Calculated properties

rev-vdW-DF2 predicts that Bi2OS2 (P4/nmm, No. 129) (at a pressure of 8 GPa) has a cell volume per atom of 20 Å³/atom.
r²SCAN gives Cu2HgSiSeTe3 (Cm, No. 8) a mean distance d_avg of the 4 nearest atoms from the Si site of 2.493 Å.
DD-RSH-CAM predicts that ordered Zr0.25Ti0.75O2 (Pm, No. 6) has a calculated bandgap of 5.2 eV.
PBEsol gives Ti2RhNiAg2Al2 (F222, No. 22) a calculated bandgap of 0.0 eV.
r²SCAN gives Ba2MnNbO6 (Fm-3m, No. 225) (FM state) an enthalpy of formation of -3.0 eV atom⁻¹.
AM05 predicts that SrMg2Hg6 (Immm, No. 71) (remark: doubtful: it includes the strain energy of another functional's geometry) has an enthalpy of formation of -0.3 eV atom⁻¹.
r²SCAN gives SrCaAu2Pb2 (P-3m1, No. 164) an enthalpy of formation of -0.7 eV atom⁻¹.
r2SCAN+D3(BJ) gives Mo2ReSSe5 (Cm, No. 8) (at a pressure of 2 GPa) a D(E) averaged from about 0.2 eV below to about 0.2 eV above EF of 0.465 states/eV per atom.
HSE06+D3 predicts that C5FeO5 (C2/c, No. 15) has a calculated lowest direct band-gap energy E_dir of 4.937 eV.
HSE06 predicts that Ru4NiAl5 (C2/m, No. 12) (lattice parameters set to Ru4NiSi5 values) has a calculated bandgap of 0.0 eV.
HSE06 gives ScPtAu2 (P4/mmm, No. 123) (lattice parameters set to ScPtPd2 values) a calculated bandgap of 0.0 eV.
PET-OMat-S (machine-learned potential) gives Cr2Hf2C3 (R3m, No. 160) (+2% equibiaxial strain in (10-10)) a cell volume per atom of 12 Å³/atom.
LDA predicts that Cu4Ag2Al9 (C2, No. 5) has a D(E) averaged from about 0.4 eV below to about 0.4 eV above EF of 0.316 states/eV per atom.
rev-vdW-DF2 gives SrLi4P2 (Cmmm, No. 65) a calculated bandgap of 0.0 eV.
PBEsol gives Mn2Ir5Rh5 (Pmmm, No. 47) (shear strain of +1.5% between the [010] and [100] directions) a D(E) averaged from about 0.4 eV below to about 0.4 eV above EF of 1.034 states/eV per atom, a spin polarisation in the vicinity of the Fermi level of 22.38 %, a maximum site-projected spin moment of 2.537 Bohr magnetons, an E(ε) − E(0) of 2.253 meV/atom and a shear stress σs of 3.526 GPa.
HSE06 predicts that CsCl-type MgO (at a pressure of 16 GPa) has a conduction-band effective mass of 0.33 m₀.
r²SCAN predicts that ordered W0.5Mo0.5 (Cmm2, No. 35) has a maximum first-shell W–neighbour separation r_max of 2.745 Å.
HSE06 gives A15 Nb3Pt (Pm-3n) a D(E) averaged from about 0.2 eV below to about 0.2 eV above EF of 0.835 states/eV per atom.
MN12-SX predicts that CaFe2O4-type CaGa2O4 has a calculated lowest direct band-gap energy E_dir of 5.443 eV.
PBEsol gives Cu3Ni (P63/mmc) a D(E) averaged from about 0.2 eV below to about 0.2 eV above EF of 0.482 states/eV per atom.
PBEsol gives Ge (C2/m) a cell volume per atom of 24 Å³/atom. In experiments on Ge (Fd-3m), the volume is 22.63 Å³/atom (diffraction).
HSE12 predicts that NaAlSe2 (I-42d) (on the lattice of AgAlSe2) has a calculated bandgap of 4.6 eV.
PBEsol gives VTi5C6 (C2/m, No. 12) a D(E) averaged from about 0.4 eV below to about 0.4 eV above EF of 0.259 states/eV per atom.
r2SCAN+rVV10 predicts that HfVS3Te (P3m1, No. 156) has a total magnetic moment per atom of 0.2 μB/atom.